[PBEsol] Ga3In3P3SbAs2 (Cm): average distance from As to its 4 nearest neighbors = 2.557 Å, average distance from Sb to its 4 nearest neighbors = 2.691 Å
[PBE0@PBE] LiSi2N3(110) (Cmc21), 4.6 Å thin film: ionization energy = 6.45 eV
[PBEsol] HfO2(010) (P21212), 5.1 Å thin film: surface energy = 2.68 J/m^2
[PBEsol] hexagonal WC (P-6m2), Cl at the C position, 1/18 substitution: mean density of states in a window of roughly ±0.4 eV centred on EF = 0.137 states/eV per atom
[LDA] Si3CGe2 (P3m1), neutral C antisite on the Si site (next to 1 C), 24-atom cell, chemical potentials of the pure elements (remark: doubtful: it includes the strain energy of another functional's geometry): E_f = 1.58 eV
[PET-OMat-S (machine-learned potential)] CoNiIn2 (P4/mmm): compression modulus = 115 GPa
[PBEsol] defect chalcopyrite HgIn2Te4 (I-4), neutral Ne interstitial, 35-atom cell: theoretical largest eigenvalue gap in the neighborhood of the Fermi level = 0.449 eV, theoretical energy of the lowest unoccupied state relative to the highest occupied state = 0.449 eV [expt.: undoped HgIn2Te4 (defect chalcopyrite (uncertain), I-4): band gap = 0.86 eV (298 K)]
[MACE-MPA-0 (machine-learned potential)] Sn2GeSTe2 (P3m1): volume = 29.3 Å3/atom
[PBEsol] NbP (I41md) (remark: doubtful): theoretical energy of the lowest unoccupied state relative to the highest occupied state = 0.067 eV
[PBEsol] SnGeBi4Se8, freestanding sheet (remark: doubtful): vacuum work function = 5.52 eV
[r²SCAN+rVV10] 3R-MoSSe (R3m), freestanding sheet, N = 2 layers: theoretical band gap = 0.97 eV [expt.: MoSSe (P3m1): band gap = 1.96 eV (film, 1 layer, 13 K, scanning tunnelling spectroscopy)]
[MACE-MPA-0 (machine-learned potential)] Mg2Sc (P63/mmc), neutral Mg vacancy, 24-atom cell, Mg-rich: E_f = 1.14 eV